Simulation summary

We ran PET-OMat-S (machine-learned potential) on Ti replacing Hf (TiHf) in orthorhombic HfO2 [Pca2_1] (1 in 8) and found that its substitutional energy is 1.96 eV.
When Sb replacing S (SbS) (3-fold site) in tetragonal AlMo4S8 [I-4m2] (1 in 16) is calculated with PBEsol (remark: doubtful: the smearing may have much effect on the result), the net spin magnetic moment per cell is 0.000 μ_B and the max. atomic spin moment m_s is 0.000 μ_B.
We ran optB88-vdW on the epsilon-FeSi(001) surface (4.4 Å film) and found that its computed E_g is 0.00 eV. As measured, bulk FeSi (P213) has a band gap of 0.06 eV (electrical transport).
We ran HSE06+D3(BJ) on the trigonal SnO2(0001) surface [P3_121] (8.3 Å film) and found that its computed direct gap E_g,dir is 3.472 eV. In the lab, bulk SnO2 (rutile, P42/mnm) shows a band gap of 3.5 eV.
When the trigonal Mo2W(10-10) surface [P-3m1] (3.8 Å film) is calculated with PBEsol, the nearest-neighbor distance averaged over all atoms is 2.441 Å, the film thickness measured between the outermost atomic centers is 2.207 Å and the minimum distance between any two atoms is 2.327 Å.
When the (110) surface of ZrSiO4 [I41/amd] (9.4 Å film) is calculated with PBE, the conduction band minimum below the vacuum level is 3.53 eV.
When tetragonal Si5C [I-4m2] is calculated with r2SCAN, the mean density of states in a window of roughly ±0.2 eV centred on E_F is 0.037 states/eV per atom.
We ran PBE on cubic NbTaK2O6 [Fm-3m] and found that its volume per atom is 13.1 Å³ per atom.
We ran GLLB-SC on rhombohedral WTe2 [R3m] (remark: doubtful) and found that its effective mass of electrons is 0.46 m_0.
When the trigonal BaSi2(11-20) surface [P-3m1] (8.2 Å film) is calculated with r2SCAN, the mean density of states in a window of roughly ±0.2 eV centred on E_F is 0.316 states/eV per atom.
We ran SevenNet-l3i5 (machine-learned potential) on a neutral missing O atom (VO) in orthorhombic AuNa2KO2 [Pnnm] (24-atom cell, from the pure elements) and found that its E_f is 3.33 eV.
We ran r2SCAN on a neutral missing Hf atom (VHf) (next to 3 C and 3 N) in rhombohedral Hf4CN3 [R-3m] (32-atom cell) and found that its mean density of states in a window of roughly ±0.4 eV centred on E_F is 0.226 states/eV per atom.